DFT results

We ran r²SCAN+D3(BJ) on NbMo3S2Se6 in #156 and found that its mean atomic volume is 20.1 Å3/atom.
When WPd2Pt in #139 (+4.5% biaxial strain parallel to (001)) is calculated with r²SCAN, the mean atomic volume is 15.5 Å3/atom.
When NbCoGe in #62 is calculated with SevenNet-l3i5 (machine-learned potential), the mean atomic volume is 14.3 Å3/atom.
When manganese thiogallate in #164 is calculated with r²SCAN+rVV10 (remark: not the ground state), the incompressibility is 43 GPa.
We ran MS1 on Mg2AgAuSe4 in #65 (remark: doubtful: the gap is so narrow that the bands may be inverted) and found that its direction-averaged hole mass m_h (harmonic mean) is 0.534 m0.
We ran LDA on MgZn3SeTe3 in #38 (remark: doubtful: it includes the strain energy of another functional's geometry) and found that its heat of formation is -0.50 eV atom⁻¹.
We ran PBEsol on Hf4NiGaN2 in P-6m2 and found that its mean atomic volume is 14.5 Å3/atom.
When η-uranium trioxide (under +5.4% shear between [100] and [010]) is calculated with r²SCAN (remark: doubtful: two programs disagree under PBEsol), the tangential stress is 4.979 GPa.
When Pt2NiCuAl6 in #156 is calculated with HSE06, the heat of formation is -0.80 eV atom⁻¹.
Experimentally, Zr2Al3 (orthorhombic Zr2Al3 type (oF40), Fdd2) has a formation enthalpy of -298 kJ/mol (298 K, solution calorimetry in liquid Al). When Zr2Al3 in #63 is calculated with r²SCAN+rVV10, the heat of formation is -0.52 eV atom⁻¹.
We ran MACE-MPA-0 (machine-learned potential) on TaVSi6C8 in #6 (+1.5% axial strain in the [100] direction) and found that its mean atomic volume is 11.2 Å3/atom.
We ran r²SCAN+D3(BJ) on germanium disulfide in #137 (at p = 4 GPa) and found that its calculated direct band gap is 1.822 eV.
When Mn2Fe3Ni5 in #123 is calculated with PBEsol, the elastic stiffness c13 is 158.8 GPa, the elastic stiffness c33 is 354.8 GPa, the elastic stiffness c44 is 156.0 GPa, the largest on-site spin moment is 2.542 Bohr magnetons, the ν (Hill average) is 0.268 and the longitudinal acoustic velocity (polycrystalline average) is 6.301 km/s.
When Y3Sc3Al2N8 in #160 (under uniaxial strain of +1.5% in the [1-100] direction, other dimensions fixed) is calculated with HISS, the calculated direct band gap is 2.428 eV, the strain energy per atom is 3.122 meV per atom and the stress along the uniaxial loading direction (positive for tension) is 5.650 GPa.
We ran r²SCAN on YPt2Ni in #123 and found that its heat of formation is -0.83 eV atom⁻¹.
We ran r²SCAN on Ca2PtNiO6 in #148 and found that its calculated energy gap is 0.25 eV.